When rhombohedral Hf-Au-In-Ga compound Hf2Au2InGa in R3m, no. 160 ((1+1) SL) is calculated with WC, the conduction-band effective mass is 0.32 mₑ.

We ran OFR2 on rhombohedral CsKRbAu3As2 in R-3m, no. 166 ((2+2) SL) (remark: doubtful) and found that its conduction-band effective mass is 0.34 mₑ.

When triclinic strontium calcium molybdenum oxide SrCaMo2O8 in P-1, no. 2 ((2+2) SL) is calculated with r²SCAN+rVV10, the conduction-band effective mass is 2.64 mₑ.

When Sn3Pb3Se2Te4 in Pm is calculated with BEEF-vdW, the conduction-band effective mass is 0.18 mₑ.

We ran PBEsol on monoclinic Ba2Sr2AgAuO4F2 in C2/m, no. 12 ((4+4) SL) and found that its conduction-band effective mass is 1.18 mₑ.

We ran PBEsol on orthorhombic thallium potassium sulfide TlKS in Pnma, no. 62 and found that its conduction-band effective mass is 0.57 mₑ.

We ran r²SCAN+D3(BJ) on triclinic InHSe in P-1, no. 2 and found that its conduction-band effective mass is 0.26 mₑ.

We ran optB88-vdW on MgHgCd2Se4 in I-4 (1 + 1 superlattice) and found that its conduction-band effective mass is 0.06 mₑ.

When monoclinic silver indium gallium oxide Ag2InGaO4 in P2/c, no. 13 ((2+2) SL) is calculated with PBEsol, the conduction-band effective mass is 0.31 mₑ.

We ran MS0 on In3GaSe2S2 in Pm and found that its conduction-band effective mass is 0.25 mₑ.

When LaBrClI in P-1 (2 + 2 superlattice) is calculated with SCAN+rVV10 (remark: doubtful), the conduction-band effective mass is 3.29 mₑ.

We ran r2SCAN on tetragonal Cd4SSeTe2 in I-4, no. 82 and found that its conduction-band effective mass is 0.10 mₑ.

When Rb2ZrI3Br3 in R-3m (2 + 2 superlattice) is calculated with LDA (remark: doubtful), the conduction-band effective mass is 0.77 mₑ.

When ZnS (P63mc) is measured, the electron mass is 0.28 m_e (experimental value quoted from Madelung's 1992 compilation). When wurtzite ZnS in P63mc is calculated with WC, the conduction-band effective mass is 0.17 mₑ.

We ran BLYP on Ti2Ru3Bi2 in R3m and found that its conduction-band effective mass is 0.75 mₑ.

We ran HLE17 on rhombohedral Zn4SeTe3 in R3m, no. 160 and found that its conduction-band effective mass is 0.17 mₑ.